Calculated properties

| Crystal | Space group | System | lab value | Functional | Result |
|---|---|---|---|---|---|
| monoclinic MgWO4 | - | Sr on the Mg site (Sr_Mg), 12.5% Sr-doped | - | HSE06 | lattice constant a 4.784 Å; lattice constant b 5.737 Å; lattice constant c 4.967 Å; mean distance from the doped site to its 6 nearest neighbours 2.371 Å; change in volume per atom 3.931 % |
| Bi-I | - | - | a = 4.56, c = 11.87 Å (single crystal) | r²SCAN | lattice constant a 4.535 Å; lattice constant c 12.39 Å |
| SiGe | Cm | - | - | r²SCAN | lattice constant a 13.01 Å; lattice constant b 3.926 Å; lattice constant c 5.544 Å; density 3.917 g/cm³; mean distance to the nearest neighbour 2.379 Å; β of the conventional cell 115.2 ° |
| Y2AsSb | P6_3/mmc | - | - | r²SCAN | lattice constant a 4.232 Å; lattice constant c 14.20 Å; density 5.647 g/cm³; mean distance to the nearest neighbour 2.978 Å; shortest distance between two atoms 2.934 Å |
| YSiTe3 | P-31m | Sb on the Te site (Sb_Te), 1/18 substitution | - | r2SCAN+D3(BJ) | lattice constant a 7.286 Å; lattice constant c 7.192 Å; mean distance from the doped site to its nearest neighbour 2.529 Å; change in volume per atom -0.592 % |
| Sc4InAl2N7 | Cm | - | - | r²SCAN | lattice constant a 13.58 Å; lattice constant b 3.116 Å; lattice constant c 7.659 Å |
| CsTaP2O8 | C2/m | - | - | r²SCAN | lattice constant a 8.735 Å; lattice constant b 5.247 Å; lattice constant c 8.881 Å |
| CdP2 | Pna2_1 | - | a = 9.9, b = 5.408, c = 5.171 Å (diffraction, on the paper's own axes) | HSE06 | lattice constant a 9.939 Å; lattice constant b 5.439 Å; lattice constant c 5.208 Å |